Calculated properties

Q: What does r²SCAN+D3(BJ)-ATM give for Sn(In) in In1 Ru2 Ta1 [P4/mmm, No. 123] (1 in 8)?
A: The calculated gap between filled and empty levels is 0.000 eV.

Task: estimate the hybrid DFT (HSE06) result for the (010) surface of Fe11 Si1 [Cmmm, No. 65] (17.7 Å film).
Answer: calculated band gap 0.00 eV

Q: What does hybrid DFT (HSE06) give for Sn(Al) (12-fold site) in Al2 Cu1 Ir1 [Cmme, No. 67] (1 in 24)?
A: The substitution energy is 2.68 eV.

Task: estimate the BEEF-vdW result for the (100) surface of Nb1 Ni1 Si1 [Pnma, No. 62] (9.3 Å film).
Answer: density of states within about 0.2 eV of the Fermi level 0.707 states/eV per atom

Q: What does hybrid DFT (HSE06) give for the (010) surface of Ru1 Si1 Ta1 [P21/m, No. 11] (7.4 Å film)?
A: The density of states within about 0.2 eV of the Fermi level is 0.395 states/eV per atom.

Task: estimate the HSE06+D3(BJ) result for a 2D form of S3 Se1 Ta1 W1 [Cm, No. 8] (1 layer).
Answer: density of states within about 0.2 eV of the Fermi level 0.305 states/eV per atom

Q: What does HSE12 give for the (100) surface of O3 Sn1 Ta1 [C2, No. 5] (7.7 Å film)?
A: The electron affinity is 4.88 eV.

Q: What does PBEsol+U+SOC give for O1 S1 U1 [P4/nmm, No. 129]?
A: The largest spin moment on one atom is 1.600 μB and the largest orbital moment on one atom, in size is 3.428 μB.
Experiment gives it an ordered moment of 1.9 μB (for U, 4.2 K).

Task: estimate the hybrid DFT (HSE06) result for Zn(Au) (next to 4 Au, 6 Pd and 2 Sc) in Au5 Pd5 Sc2 [C2/m, No. 12] (1 in 15).
Answer: density of states within about 0.4 eV of the Fermi level 0.250 states/eV per atom

Task: estimate the hybrid DFT (HSE06) result for the (10-10) surface of Co2 Ga3 Ni1 [P-3m1, No. 164] (10.5 Å film).
Answer: density of states within about 0.2 eV of the Fermi level 0.271 states/eV per atom, spin polarisation near the Fermi level -5.06 % and largest spin moment on one atom 1.846 μB

Q: What does DFT (r2SCAN) give for the (110) surface of Pt1 Rh2 Ru1 [P4mm, No. 99] (7.6 Å film)?
A: The mean distance to the nearest neighbour is 2.594 Å, the distance between the film's outermost nuclei is 5.712 Å and the shortest distance between two atoms is 2.528 Å.

Task: estimate the r²SCAN+SOC result for the (100) surface of Au1 Cu1 In1 Pt1 [I-4m2, No. 119] (6.0 Å film).
Answer: work function 4.51 eV

Task: estimate the hybrid DFT (HSE06) result for Pd(Sc)^× in Al3 Pd2 Sc3 Si1 [P31m, No. 157] (54-atom cell, from the pure elements) (remark: doubtful: it includes the strain energy of another functional's geometry).
Answer: formation energy 0.55 eV

Q: What does DFT-PBEsol give for the (100) surface of SrVCoP2 [I-4m2] (3.8 Å film)?
A: The magnetic moment is 0.43 μB/atom.

Q: What does DFT-PBEsol give for a neutral Co-on-Cr antisite in CrFeCo2 [P4/mmm] (32-atom cell, from the pure elements) (remark: doubtful)?
A: The formation energy is 0.38 eV.

Task: estimate the HSE12s result for hexagonal LaBr3.
Answer: calculated widest gap near the Fermi level 4.682 eV and calculated gap between filled and empty levels 4.682 eV
When it is measured, the optical gap is 5.4 eV (10 K, synchrotron luminescence excitation spectra).